RbNaPb2As2 (P3m1) / PBEsol / calculated E$_{g}$^dir: 0.628 eV
(010) Cu$_{3}$O$_{2}$F$_{2}$ surface (P2$_{1}$/c), 9.0 Å thick film / PBEsol (remark: doubtful: the cell isn't fully relaxed) / surface energy per unit area: 0.68 J m⁻²
Rb$_{2}$PdF$_{5}$ (P4/mmm), point defect $\mathrm{Br_{F}}$ (6-fold site), substituted fraction x = 1/20 / TM (remark: doubtful: it includes the strain energy of another functional's geometry) / substitution energy E$_{sub}$: 2.45 eV
Cd$_{4}$Hg$_{2}$S$_{3}$Se$_{3}$ (Pmm2) / r2SCAN+D3(BJ)-ATM / calculated widest gap in the density of states around E$_{F}$: 0.635 eV / calculated energy gap between occupied and unoccupied states: 0.635 eV
In2AsSb (P4/nmm), (100) surface, 8.5 Å film / HSE06 / calculated energy gap: 0.00 eV [measured: InAs0.50Sb0.50 (alloy, zinc blende, F-43m): band gap = 0.11 eV (film, 5 K, magneto-infrared transmission)]
W3Mo4 (I4/mmm), neutral Mo vacancy (site 2 of 2), 35-atom cell / MS-PBEl / density of states N(E) averaged over approximately E$_{F}$ ± 0.4 eV: 0.556 states/eV per atom
WAl5 (P6322), Nb substituting for W, 1 in 6 / TPSS (remark: doubtful: it includes the strain energy of another functional's geometry) / substitution energy E$_{sub}$: -0.61 eV
cubic perovskite TlMnCl3 (Pm-3m), neutral Tl vacancy, 30-atom cell, from the pure elements / MACE-MPA-0 (machine-learned potential) (remark: doubtful) / formation energy: 1.23 eV
(10$\bar{1}$0) TiCu$_{2}$Al surface (P6$_{3}$/mmc), 3.5 Å thick film / PBEsol / E$_{vac}$ − E$_{F}$: 3.91 eV
(100) MoCr$_{4}$ surface (I4/m), 12.9 Å thick film / MS0 (remark: doubtful: it includes the strain energy of another functional's geometry) / surface energy per unit area: 3.44 J m⁻²
NaC$_{2}$O$_{2}$ (P2$_{1}$/c), point defect $\mathrm{N_{O}}$ (4-fold site), 6.25% N-doped / TM (remark: doubtful) / calculated widest gap in the density of states around E$_{F}$: 1.610 eV
MnBiSe$_{2}$I (C2/m), point defect $\mathrm{Si_{Bi}}$, 16.7% Si-doped / PBEsol (remark: not the ground state) / net spin magnetization integrated over the cell: 29 μB / maximum site-projected spin moment: 4.283 μB